Within MACE-MPA-0 (machine-learned potential), the point defect C_B in tetragonal Fe2B (1 of 8 replaced) is found to have an energy of substitution of 1.83 eV.

Y substituting for W in triclinic CuWO4 (P-1) (1 in 4) was studied in r2SCAN meta-GGA (remark: not the ground state), where its computed largest gap near EF equals 1.218 eV and its computed HOMO-LUMO gap equals 0.339 eV. In experiments on undoped CuWO4 (P-1), the band gap is 2.25 eV.

Within r2SCAN meta-GGA, the neutral point defect Pd_Mg in ZnPd2Mg (No. 123) (supercell of 32 atoms) is found to have a mean radial displacement of the defect's first coordination shell (positive outward) of -0.014 Å and a greatest distance moved by any host atom of 0.141 Å.

The point defect Pd_Cu (site 3 of 3) in Cu2C3S3 (No. 2) (1 of 8 replaced) was studied in HSE06 hybrid DFT (remark: doubtful: it relaxed to a cell whose proportions differ from the given one's by over 8%), where its N(E) within ~0.4 eV of EF equals 0.157 states/eV per atom.

Within rev-vdW-DF2, a sheet of HfSSe (P21/m) (2 layers) is found to have an EA of 5.28 eV.

Within r2SCAN meta-GGA, the (001) surface of V4CuTe8 (F-43m) (16.1 Å film) is found to have a WF of 5.15 eV.

The (10-10) surface plane of In3Pd2Ca3Ge (No. 189) (19.7 Å slab) was studied in HSE12s, where its N(E) within ~0.2 eV of EF equals 0.303 states/eV per atom.

Within BLYP, the neutral point defect Al_Ir in Al2IrO6 (No. 136) (36 atoms per supercell, pure elements as reference) (remark: doubtful: it includes the strain energy of another functional's geometry) is found to have a formation enthalpy of -3.58 eV.

Co2BaS3 (No. 63) was studied in r2SCAN meta-GGA, where its N(E) within ~0.4 eV of EF equals 0.491 states/eV per atom, its near-EF spin polarization equals -54.38 % and its maximum spin magnetic moment on a single atom equals 2.304 μB.

Within HISS, a neutral Sn-on-Ge antisite (next to 4 Si) in Sn3Ge2Si7 (P3m1) (48-atom cell) is found to have a computed largest gap near EF of 0.956 eV and a computed HOMO-LUMO gap of 0.956 eV.

Within HSE06 hybrid DFT, the point defect Pd_Pt (site 1 of 2) in Al16Pt7Ti6 (No. 225) (1 of 7 replaced) is found to have a N(E) within ~0.4 eV of EF of 0.231 states/eV per atom.

Within HSE12s, the neutral point defect Ar_i in Cu3SrO4 (No. 123) (supercell of 32 atoms) is found to have a total spin moment per cell of 12 μB and a maximum spin magnetic moment on a single atom of 0.812 μB.

The (100) surface plane of MoTa3 (No. 51) (9.2 Å slab) was studied in HSE06 hybrid DFT, where its computed VBM–CBM gap equals 0.00 eV.

Within r2SCAN+rVV10, the (001) surface plane of Ga2Ta3N (No. 213) (7.0 Å slab) is found to have a N(E) within ~0.2 eV of EF of 0.504 states/eV per atom.

Within DFT (PBEsol), the (100) surface plane of Sc5AsTe5 (No. 12) (18.1 Å slab) is found to have a WF of 3.97 eV.

Within DD-r2SCANH, the point defect F_O in Ca2SrTeO6 (No. 148) (1 of 18 replaced) is found to have a computed HOMO-LUMO gap of 3.237 eV, a total spin moment per cell of 1 μB and a maximum spin magnetic moment on a single atom of 0.156 μB.

The neutral point defect Zn_i in Zn3La5 (No. 123) (supercell of 32 atoms) was studied in DFT (PBEsol), where its N(E) within ~0.4 eV of EF equals 0.989 states/eV per atom.

Cd5SSe4 (No. 82) was studied in PBE0, where its computed largest gap near EF equals 2.212 eV and its computed HOMO-LUMO gap equals 2.212 eV.

Within HSE06+D3(BJ), an atomically thin sheet of TaHf2S3Te3 (No. 8) (number of layers: 2) is found to have a computed VBM–CBM gap of 0.00 eV.

The neutral point defect Zn_La in ZnAg2La (No. 166) (supercell of 32 atoms) was studied in vdW-DF3-opt1, where its N(E) within ~0.4 eV of EF equals 0.589 states/eV per atom.

The (10-10) surface of Au3Ag3Al2 (P-62m) (6.3 Å film) was studied in MS-PBEl, where its N(E) within ~0.2 eV of EF equals 0.324 states/eV per atom.

Within r2SCAN meta-GGA, the (110) surface plane of W8Ti (No. 139) (20.1 Å slab) is found to have a WF of 4.87 eV.

Within r2SCAN+rVV10, the neutral point defect Y_Li in YLiS2 (No. 141) (32 atoms per supercell, pure elements as reference) (remark: doubtful) is found to have a formation enthalpy of -0.82 eV.

The (100) surface of D023 MgAg3 (I4/mmm) (8.1 Å film) was studied in r2SCAN+rVV10, where its N(E) within ~0.2 eV of EF equals 0.285 states/eV per atom.

Within AK13, the point defect Se_Ta in wolframite-type TaScO4 (1 of 4 replaced) is found to have a total spin moment per cell of 1.001 μB and a maximum spin magnetic moment on a single atom of 0.214 μB.

Sn6GaGe8C3 (Cm) (close pair) was studied in r2SCAN meta-GGA (remark: doubtful), where its energy of the pair relative to the two isolated defects equals 0.059 eV.

Within MS1, the neutral point defect Li_i in Sn3Br2I4 (No. 164) (36 atoms per supercell, pure elements as reference) (remark: doubtful: it includes the strain energy of another functional's geometry) is found to have a formation enthalpy of -0.29 eV.

Within DFT (PBEsol), RuCaBa2O6 (No. 225) (remark: not the ground state) is found to have a N(E) within ~0.4 eV of EF of 0.414 states/eV per atom, a near-EF spin polarization of 55.63 % and a maximum spin magnetic moment on a single atom of 0.999 μB.

ZnSrO2 (No. 62) was studied in HSE06 hybrid DFT, where its computed direct band gap equals 3.848 eV. When ZnSrO2 (Pnma) is measured, the band gap is 3.95 eV (nanostructure, optical absorption edge).

The (110) surface plane of ZnCa4O5 (No. 79) (10.4 Å slab) was studied in rigid-ion Morse (force field), where its surface energy per unit area equals 1.27 J m⁻².

Mg substituting for Ga (site 1 of 2) in InGa2Al2Sb5 (Cm) (1 in 6) was studied in r2SCAN meta-GGA, where its lattice constant a equals 14.66 Å, its lattice parameter b equals 4.427 Å, its cell parameter along the c axis equals 10.82 Å, its average distance from the dopant site to its 4 nearest neighbors equals 2.769 Å and its change in cell volume per atom equals 0.938 %.

The neutral point defect Va_Ta (site 2 of 3) in Nb9Ta7 (No. 221) (Nb-rich limit, 32-atom supercell) was studied in r2SCAN+SOC (remark: doubtful: it includes the strain energy of another functional's geometry), where its formation enthalpy equals 2.35 eV.